Formula & Symmetry & Functional & Result & observed \\
\hline
half-Heusler LuPtBi & F-43m & DFT (PBEsol) & lattice parameter a 6.580 Å & a = 6.586 Å (295 K, powder X-ray diffraction refinement) \\
MgAgAs-type PdErSb & - & RPBE & lattice parameter a 6.622 Å & a = 6.472 Å (single crystal, single-crystal X-ray diffraction) \\
alpha-dibismuth trimolybdenum dodecaoxide & - & r2SCAN0 & lattice parameter a 7.671 Å; lattice parameter b 11.437 Å; c lattice constant 11.978 Å; β angle 114.84 degrees & - \\
monoclinic Cu₂PbO₂ & C2/c, No. 15 & DFT (PBEsol) & lattice parameter a 8.058 Å; lattice parameter b 8.190 Å; c lattice constant 6.041 Å; β angle 132.99 degrees & a = 8.223, b = 8.289, c = 6.015 Å (diffraction, on the paper's own axes) \\